Q: What does DFT (PBEsol) give for Zn<sub>3</sub>InGaSe<sub>6</sub> (R3m)?
A: The cell volume per atom is 23.5 Å³/atom.

Q: What does DFT (PBEsol) give for ordered Cd<sub>0.5</sub>Zn<sub>0.5</sub>Sn<sub>0.5</sub>Ge<sub>0.5</sub>O<sub>2</sub> (Pm) (shear strain of +3% between the [010] and [001] directions) (remark: without LO-TO splitting)?
A: The ω<sub>max</sub>(Γ) is 590 cm^-1.

Q: What does DFT (r2SCAN) give for CaO (P63mc)?
A: The total (electronic + ionic) dielectric constant is 6.7.
Measurements on CaO (NaCl type, Fm-3m) find a static permittivity of 11.8.

Task: estimate the r²SCAN+rVV10 result for W<sub>3</sub>Te<sub>4</sub>S<sub>2</sub> (P1).
Answer: orientationally averaged effective hole mass (harmonic average) 1.109 m_0, highest Gamma-point phonon wavenumber of the calculated cell 378.6 cm^-1 and alloy formation enthalpy from the R3m parent compounds WS<sub>2</sub> and WTe<sub>2</sub> 19.61 meV per atom

Q: What does DFT-LDA give for PtPd<sub>2</sub>Cu (Cmmm)?
A: The formation enthalpy is -0.10 eV/atom.

Q: What does hybrid DFT (HSE06) give for Cu4P (I4/m) (remark: without LO-TO splitting)?
A: The ω<sub>max</sub>(Γ) is 230 cm^-1.

Task: estimate the DFT (r2SCAN) result for niobium diphosphide (C2/m) (+2.4% axial strain in the [010] direction) (remark: without LO-TO splitting).
Answer: ω<sub>max</sub>(Γ) 444 cm^-1

Task: estimate the DFT (PBEsol) result for KLiO (Cmce) (+0.75% shear strain between [100] and [010]) (remark: doubtful: the cell may not be fully relaxed).
Answer: strain energy 0.013 meV per atom and shear stress 0.049 GPa

Q: What does DFT (PBEsol) give for NiPtBi<sub>2</sub> (P-3m1)?
A: The bulk modulus B<sub>0</sub> is 113 GPa.

Task: estimate the HSE06+D3(BJ) result for CaMnAs (P4/nmm) (on the lattice of BaMnAs) (remark: doubtful: it relaxed to a cell whose proportions differ from the given one's by over 8%).
Answer: net spin moment 1.35 μB per atom

Q: What does r²SCAN+D4 give for Sr<sub>2</sub>OI<sub>2</sub> (Ibam) (biaxial ε<sub>∥</sub> = +2%, (100) plane)?
A: The lowest q = 0 optical phonon frequency ν<sub>opt</sub> (minus sign if imaginary) is 48.28 cm^-1, the ⟨ε<sub>∞</sub>⟩ is 3.678 and the long-wavelength index of refraction (isotropic average) is 1.918.

Task: estimate the DFT (r2SCAN) result for Ca<sub>2</sub>AgAu<sub>4</sub>Sb<sub>3</sub> (P-4m2).
Answer: lowest q = 0 optical phonon frequency ν<sub>opt</sub> (minus sign if imaginary) -32.40 cm^-1

Q: What does DFT-LDA give for CaPdAuGa<sub>2</sub> (I-4m2)?
A: The cell volume per atom is 18.5 Å³/atom.

Task: estimate the DFT (PBEsol) result for GaAlP2 (I-42d).
Answer: cell volume per atom 20.3 Å³/atom

Task: estimate the DFT (PBEsol) result for ordered Sc<sub>0.5</sub>In<sub>0.25</sub>Al<sub>0.25</sub>N (P2/m) (+2.4% axial strain in the [100] direction).
Answer: strain energy 5.951 meV per atom and σ (uniaxial, tension positive) 7.197 GPa

Task: estimate the PET-OMat-S (machine-learned potential) result for Zr<sub>2</sub>RuSi<sub>2</sub> (Immm) (+0.5% axial strain in the [001] direction).
Answer: cell volume per atom 16.9 Å³/atom

Task: estimate the DFT (PBEsol) result for MgFeO<sub>2</sub> (I4<sub>1</sub>/amd).
Answer: calculated electronic band gap 0.00 eV

Q: What does r²SCAN-L give for Ba2SeH2 (I4/mmm)?
A: The cell volume per atom is 24.0 Å³/atom.

Task: estimate the hybrid DFT (HSE06) result for WAg<sub>3</sub> (Pmmm).
Answer: cell volume per atom 16.9 Å³/atom

Q: What does DFT (r2SCAN) give for manganese aluminum germanide (I4mm)?
A: The cell volume per atom is 12.8 Å³/atom.
When MnAlGe (P4/nmm) is measured, the volume is 15.15 Å³/atom (diffraction).

Task: estimate the DFT (r2SCAN) result for YSbSe (I4/mmm).
Answer: elastic tensor component C<sub>33</sub> 143.1 GPa, elastic tensor component C<sub>44</sub> 30.94 GPa, ν<sub>H</sub> 0.271, longitudinal wave velocity of the polycrystalline aggregate 4.483 km/s, transverse acoustic velocity v<sub>T</sub> in polycrystalline form 2.512 km/s and elastic-constant Debye temperature T<sub>D</sub> 282.8 K

Task: estimate the rVV10 result for Sn3GeSe4 (Pm).
Answer: lowest q = 0 optical phonon frequency ν<sub>opt</sub> (minus sign if imaginary) 24.35 cm^-1

Task: estimate the DFT (r2SCAN) result for ordered CdS<sub>0.25</sub>Se<sub>0.25</sub>Te<sub>0.5</sub> (R3m) (biaxial ε<sub>∥</sub> = +1%, (0001) plane).
Answer: strain energy 1.501 meV per atom and average in-plane stress (σ<sub>xx</sub> + σ<sub>yy</sub>)/2 (tensile > 0) 0.769 GPa

Task: estimate the DFT (PBEsol) result for ZrSiC2 (P63mc).
Answer: conduction-band effective mass 0.45 m_0